Simulation summary

formula; symmetry; system; theory; remark; result; experiment
trigonal Al3AgNi2; No. 156; -; r2SCAN+rVV10; -; volume 14 Å³ per atom; -
monoclinic silver(I) carbonate; -; uniaxial [100] strain of +1.5%, laterally clamped; DD-r2SCANH; -; theoretical band gap 2.6 eV; unstrained Ag2CO3 (monoclinic, P21/m): band gap 2.5 eV
orthorhombic Hg4Sr2Ba; No. 71; -1.5% isotropic strain within the (001) plane; PBEsol; -; volume 31 Å³ per atom; -
monoclinic CrSbBi; No. 12; -; PBEsol+DMFT; -; "largest lasting moment of a d shell in the paramagnet 0.485 μB; largest instantaneous moment of a d shell 2.110 μB; mass enhancement of the quasiparticles 1.362"; -
trigonal PtLiRbF6; No. 149; -; AM05; -; volume 17 Å³ per atom; -
tetragonal PtLaPO; No. 129; -; r2SCAN; -; formation energy -2.1 eV per atom; -
trigonal Sn2ZrHf2Se10; No. 164; (0001) in-plane biaxial strain of +2%, no out-of-plane cell relaxation; HSE06+D3; -; theoretical band gap 1.3 eV; -
Ba2Ga3Ge; Imm2; -; PBEsol; -; theoretical band gap 0.0 eV; -
Cs2SnI6; Fm-3m; -; r2SCAN; -; "density 4.588 g/cm³; mean distance to the nearest neighbour 3.174 Å; lattice constant a 11.84 Å; mean distance from the Sn site to its 6 nearest neighbours 2.885 Å"; a = 11.653 Å (powder, diffraction)
wurtzite-stannite copper zinc tin sulfide; -; -; r2SCAN; -; volume 20 Å³ per atom; Cu2ZnSnS4 (I-4): volume 20.02 Å³/atom (293 K, diffraction)
monoclinic NbZrSr2O6; No. 12; -; SevenNet-0 (machine-learned potential); -; volume 14 Å³ per atom; -
triclinic ZrTeSe; No. 1; P1-type order, 54% pairs of dissimilar atoms; PBEsol; -; "density 7.070 g/cm³; mean distance to the nearest neighbour 2.796 Å; lattice constant a 5.646 Å; lattice constant b 7.399 Å; lattice constant c 7.434 Å"; -
hexagonal Fe3Ge; -; (0001) in-plane biaxial strain of -3.6%, no out-of-plane cell relaxation; MS2; -; magnetic moment 1.6 μB per atom; unstrained Fe3Ge (hexagonal D0_19 (ε), P63/mmc): saturation moment per atom 1.65 μB (0 K)
CrPd2Cu6; C2/m; -; MACE-MPA-0 (machine-learned potential); -; lowest optical phonon at the zone centre (negative if imaginary) 108.9 cm⁻¹; -
cubic InWBa2O6; No. 225; -; rSCAN; -; density of states within about 0.2 eV of the Fermi level 0.786 states/eV per atom; -
hexagonal Cu5Au; No. 189; -; WC; doubtful: it includes the strain energy of another functional's geometry; formation energy 0.0 eV per atom; -